At the PET-OMat-S (machine-learned potential) level, CuAuIn [Imma] shows a bulk modulus B of 81 GPa.

According to rev-vdW-DF2+U, GeTiO3 [Pm-3m] has an electron effective mass of 0.29 mₑ.

At the HSE level, Rh5TlAl4 [P4/mmm] shows a theoretical energy band gap of 0.00 eV.

At the r²SCAN level, Na2LaInSe4 [P2/m] (in the Na2LaBiSe4 lattice) shows a theoretical smallest direct gap of 0.874 eV.

In the lab, unstrained Ce2O3 (P321) shows a volume of 15.80 Å³/atom (diffraction). According to SevenNet-l3i5 (machine-learned potential), A-type Ce2O3 (under biaxial strain of -4.5% in the (11-20) plane) has an average volume per atom of 14.8 Å^3/atom.

At the SOGGA level, Fe12Co3Ni [Pm-3m] shows a theoretical energy band gap of 0.00 eV.

At the PET-MAD-S 1.6 (machine-learned potential) level, Al13C2 [R-3m] shows a Hill-averaged shear modulus G_H of 29.45 GPa, a Hill-averaged Young's modulus of 77.36 GPa, an elastic stiffness c11 of 103.5 GPa, an elastic stiffness c12 of 48.71 GPa, an elastic stiffness c13 of 45.51 GPa and an elastic stiffness c33 of 138.9 GPa.

At the r²SCAN level, WTa2Si2C5 [R3m] shows a ρ of 8.895 g/cm³, an average nearest-neighbour interatomic distance of 1.972 angstrom, a cell parameter a of 3.194 angstrom, a lattice parameter c of 41.97 angstrom and an avg. NN distance at the Ta site (4 neighbors) of 2.067 angstrom.

At the CHGNet 0.3.0 (machine-learned potential) level, perovskite ScVO3 shows an average volume per atom of 10.8 Å^3/atom.

At the r²SCAN level, AcAuTeO6 [P312] (remark: doubtful: the cells may be in different spin or electronic states, so their differences needn't come from the stated change) shows a heat of formation of -1.55 eV per atom.

According to MACE-MPA-0 (machine-learned potential), Ba2LaAcO4Cl2 [Amm2] has a lowest ω_opt(Γ) (< 0 if imaginary) of -46.98 cm-1.

At the r²SCAN-L level, Cu7In [Fm-3m] shows a density of states N(E) averaged over approximately E_F ± 0.2 eV of 0.246 states/eV per atom.